First-principles data

GGA-PBE gives the sodium lithium oxide NaLi<sub>7</sub>O<sub>4</sub> (space group Cm, No. 8) a conduction-band effective mass of 0.66 m_e. r²SCAN predicts that Na3TlF6 (space group Fm-3m) has a conduction-band effective mass of 0.66 m_e. PET-OMAD-S (machine-learned potential) gives the Li-Pb-Ga compound Li<sub>2</sub>PbGa (space group P4/mmm, No. 123) a softest optical mode frequency at q = 0 (negative if unstable) of -38.90 1/cm. GW (G₀W₀@PBE) gives the magnesium cadmium zinc oxide MgCdZnO<sub>3</sub> (space group P3m1, No. 156) (+1% biaxial strain parallel to (11-20)) a calculated smallest direct gap of 2.239 eV. DFT-LDA predicts that Br1 Cl1 V1 (space group Cm, No. 8) (external pressure of 1.5 GPa) has a calculated energy gap of 0.83 eV. PBE+D3 predicts that Li1 O2 Sb1 (space group P3m1, No. 156) (external pressure of 1 GPa) has a calculated smallest direct gap of 1.723 eV. PBE0 gives hexagonal CdTe ((11-20) plane strained biaxially by +2%, remaining dimensions unchanged) a calculated energy gap of 1.93 eV. As measured, CdTe (wurtzite, P63mc) has a band gap of 1.53 eV (nanostructure, micro-photoluminescence). GGA-PBEsol predicts that C2 Ge1 Pb3 (space group P3m1, No. 156) (external pressure of 2 GPa) has an average volume per atom of 21.2 Å³/atom.